Li<sub>2</sub>SnF<sub>6</sub> (lithium hexafluorostannate) [#162]; TM; volume: 11 Å^3/atom
Al<sub>2</sub>MgSi<sub>2</sub> [#164]; vdW-DF-cx (remark: doubtful: it includes the strain energy of another functional's geometry); formation energy: 0.0 eV per atom
NbMoSi4 [C2/m], at 6 GPa; HSE06; lowest optical phonon frequency at Γ (imaginary shown as negative): 209.8 cm^-1
Ti6Mn3TlIn2 [Cmmm]; r2SCAN; density of electronic states g(E) within roughly 0.4 eV on either side of the Fermi level: 0.534 states/eV per atom
BiBaK [#216]; r2SCAN+D4; static relative permittivity: 9
TaZrTiSe<sub>6</sub> [#156]; rVV10; compression modulus: 38 GPa
AlGa<sub>3</sub>BP<sub>5</sub> [#160]; HSE06; computed band-gap energy: 1.6 eV
Ir<sub>5</sub>Ta<sub>3</sub> [#38], at 3 GPa; r2SCAN; lattice constant a: 4.522 Å; cell parameter along the b axis: 5.591 Å; c: 9.640 Å; calculated density: 20.50 g/cm3; mean nearest-neighbour (NN) spacing: 2.709 Å; smallest first-neighbour distance of iridium: 2.698 Å
Mg2SeTe [P3m1], -1% biaxial strain in the (0001) plane; LDA; energy difference ΔE with respect to the unstrained lattice: 1.299 meV atom⁻¹; average of the two in-plane principal stresses (tension taken as positive): -0.706 GPa
CuIrCa<sub>2</sub>N<sub>2</sub> [#47]; MACE-MPA-0 (machine-learned potential); formation energy: -0.5 eV per atom
full-Heusler AlCo<sub>2</sub>Mn, +1.6% biaxial strain in the (001) plane, other dimensions held; r2SCAN; mean nearest-neighbour (NN) spacing: 2.478 Å; smallest first-neighbour distance of aluminum: 2.478 Å; maximum first-shell Al–neighbour separation r<sub>max</sub>: 2.478 Å
GaTaHfC [#164]; OFR2; density of electronic states g(E) within roughly 0.2 eV on either side of the Fermi level: 0.292 states/eV per atom
GaCuPtLa [#160]; PBEsol; formation energy: -0.7 eV per atom
MoTi2SiC4 [P3m1]; r2SCAN+rVV10; volume: 12 Å^3/atom
Sn<sub>2</sub>HgPbSe<sub>4</sub> [#47]; HSE06; computed band-gap energy: 0.0 eV
Co<sub>4</sub>MoZr [#216]; optB88-vdW; density of electronic states g(E) within roughly 0.2 eV on either side of the Fermi level: 1.740 states/eV per atom
Au2AgIn2Sn [P-4m2], -0.75% biaxial strain in the (001) plane; rMS-RPBEl; volume: 23 Å^3/atom
Pb<sub>3</sub>Ge<sub>5</sub> [#38], +0.75% biaxial strain in the (010) plane; WC; density of electronic states g(E) within roughly 0.2 eV on either side of the Fermi level: 0.213 states/eV per atom
PbIrNb [#216]; r2SCAN; volume: 21 Å^3/atom
hexagonal molybdenum monophosphide, -3% biaxial strain in the (11-20) plane; LDA; volume: 14 Å^3/atom [measured: unstrained MoP (P-6m2): volume 14.35 Å³/atom (diffraction)]
WVSe<sub>3</sub>Te [#156], on the lattice of TaWSe3Te; HSE06+D3(BJ); largest single-site spin moment (m<sub>max</sub>): 1.200 Bohr magnetons
Al<sub>3</sub>ZnLa<sub>3</sub>Si<sub>2</sub> [#189]; PET-OMat-S (machine-learned potential); polycrystalline shear modulus in the Voigt-Reuss-Hill approximation: 34.49 GPa; modulus of elasticity (Hill average): 88.42 GPa; elastic constant C<sub>11</sub>: 94.07 GPa; elastic constant C<sub>12</sub>: 43.08 GPa; elastic constant C<sub>13</sub>: 56.82 GPa; elastic constant C<sub>33</sub>: 114.5 GPa
CdHgZn2Se4 [R3m]; r2SCAN+D3(BJ)-ATM; computed direct band gap: 0.539 eV
VAu4 [C2/m]; PBEsol; net magnetic moment μ: 0.0 μB per atom [measured: VAu4 (phase not stated): saturation moment per atom 0.166 μB (4.2 K, at 44 kOe, ordered by annealing under compression)]
Cs4Au3Ag [Pmm2]; r2SCAN+SOC (remark: doubtful: it includes the strain energy of another functional's geometry); formation energy: -0.2 eV per atom
PdZnLa<sub>2</sub>O<sub>6</sub> [#148]; PBEsol; m<sub>e</sub>*: 1.81 mₑ
ordered CdS<sub>0.75</sub>Se<sub>0.25</sub> [#139], +2% uniaxial strain along [100]; LDA; density of electronic states g(E) within roughly 0.2 eV on either side of the Fermi level: 0.225 states/eV per atom
Zn<sub>2</sub>Nb [#191]; PBEsol+DMFT; largest paramagnetic-state d-shell local moment at long times: 0.120 Bohr magnetons; largest instantaneous d-shell moment m<sub>inst</sub>: 1.810 Bohr magnetons; quasiparticle mass enhancement: 1.149
CuAcSeO<sub>6</sub> [#149]; HSE06; lowest optical phonon frequency at Γ (imaginary shown as negative): 104.2 cm^-1
W<sub>5</sub>NbTa<sub>2</sub> [#25]; PBEsol; formation energy: 0.1 eV per atom
ZnO<sub>2</sub> (zinc dioxide) [#205]; HSE06; formation energy: -0.8 eV per atom [measured: formation enthalpy -300 kJ/mol, or -1.04 eV/atom]
GaZr<sub>2</sub>Mg<sub>2</sub> [#139]; r2SCAN (remark: without LO-TO splitting); highest phonon wavenumber at q = 0 (without LO–TO splitting): 238 cm^-1